Computed values

| compound | space group | system | experiment | functional | remark | result |
|---|---|---|---|---|---|---|
| HfS2Se2Sn | P2/m | - | - | PBE+D3(BJ) | without LO-TO splitting | maximum zone-center phonon frequency (no LO-TO splitting) 304 1/cm |
| Zr3Si3N8 | C2 | - | - | HSE06@PBE | - | computed band gap 2.84 eV |
| cubic GeMg2 | - | pressurized to 1 GPa | GeMg2 (Fm-3m) at ambient pressure: a = 6.385 Å, density 3.086 g/cm³ | DFT (r2SCAN) | - | lattice parameter a 6.316 angstrom; mass per unit volume 3.196 g/cm^3; average nearest-neighbor distance ⟨dNN⟩ 2.735 angstrom; min. Mg–1NN distance 2.735 angstrom; longest Mg bond length in the first coordination shell 2.735 angstrom; relative change in volume ΔV/V0 -1.819 % |
| S2Ti | P-3m1 | in the SnS2 lattice | - | PBE+D3(BJ) | - | Hill shear modulus 15.03 GPa; E_VRH 29.30 GPa; C11 75.26 GPa; C12 1.54 GPa; C13 -4.95 GPa |
| B2InN2P | P3m1 | - | - | mBJ+SOC | - | computed band gap 1.24 eV |
| K2O2Sn | Immm | - | - | MACE-MPA-0 (machine-learned potential) | - | lowest ω_opt(Γ) (< 0 if imaginary) -209.7 1/cm |
| BaHfO6SrTi | Pmmm | ε_biax = +2% in the (100) plane, all other strains zero | - | DFT (PBEsol) | doubtful | directionally averaged hole effective mass (harmonic mean) 1.316 m_e |
| W | Fm-3m | - | W (Im-3m): volume 15.85 Å³/atom (diffraction) | DFT (r2SCAN) | - | cell volume per atom 16.2 Å³ per atom |
| zinc-blende GaSb | F-43m | +3% axial strain along [111] at fixed cross-section | unstrained GaSb (cubic, F-43m): band gap 0.7 eV (300 K) | DFT (PBEsol) | - | computed band gap 0.00 eV |
| Ca2MnO6Ti | P4/mmm | - | - | DFT (PBE) | not the ground state | largest on-site spin moment 2.560 μB |
| Al5InP6 | P31m | - | - | RPBE | - | directionally averaged hole effective mass (harmonic mean) 0.399 m_e |
| Co | Fm-3m | - | volume 11.17 Å³/atom (diffraction) | DFT (PBE) | - | cell volume per atom 10.9 Å³ per atom |
| Li2Se4SnZn | I-4 | (001) biaxial strain, ε = +1% | unstrained Li2Se4SnZn (monoclinic, Pc): band gap 2.0 eV | GLLB-SC | - | computed band gap 2.75 eV |
| MoO6W | Cmcm | (001) biaxial strain, ε = -3% | - | DFT (PBEsol) | doubtful | strain energy Es 30.93 meV/atom; direction-averaged in-plane stress σip (positive for tension) -12.55 GPa |
| Ba2LaCu3O7 | Pmmm | +2% biaxial strain in the (001) plane | - | PET-MAD-S 1.6 (machine-learned potential) | - | cell volume per atom 14.1 Å³ per atom |
| BInN3Sc | Cm | - | - | PET-OMAD-S+D3(BJ) (machine-learned potential) | without LO-TO splitting | maximum zone-center phonon frequency (no LO-TO splitting) 914 1/cm |
| MgSbSe3 | R-3 | - | - | PET-OMAD-S+D3(BJ) (machine-learned potential) | - | Hill shear modulus 21.77 GPa; E_VRH 54.52 GPa; C11 83.63 GPa; C12 17.94 GPa; C13 18.50 GPa; C33 57.57 GPa |
| Y2In2AlN5 | R-3m | +3% biaxial strain in the (0001) plane | - | PET-OMAD-S (machine-learned potential) | - | cell volume per atom 12.9 Å³ per atom |
| rock-salt NiO | - | - | shear modulus 90.8 GPa (at 298 K, from the elastic constants), Young's modulus 220 GPa (298 K, fully dense), C11 270 GPa, C12 125 GPa (NaCl-type, 296 K), C44 105 GPa (298 K, ultrasonic), Poisson's ratio 0.28 (single crystal, 298 K) | SevenNet-l3i5 (machine-learned potential) | not the ground state | Hill shear modulus 82.88 GPa; E_VRH 212.7 GPa; C11 302.0 GPa; C12 93.96 GPa; C44 71.16 GPa; VRH Poisson's ratio 0.283 |
| cubic O3PbTi | Pm-3m | - | - | DFT (r2SCAN) | - | directionally averaged hole effective mass (harmonic mean) 0.451 m_e |
| AlAsGa2P2 | P3m1 | - | - | AM05 | - | heat of formation -0.40 eV/atom |
| Cu3Au-type NaPb3 | - | - | - | DFT (PBE) | - | bulk modulus B 33 GPa |
| SnPbSSe | P3m1 | - | - | GW (G0W0@LDA) | - | computed band gap 0.91 eV |
| PdAg7 | Pmm2 | - | - | MACE-MPA-0 (machine-learned potential) | - | lowest ω_opt(Γ) (< 0 if imaginary) 49.57 1/cm |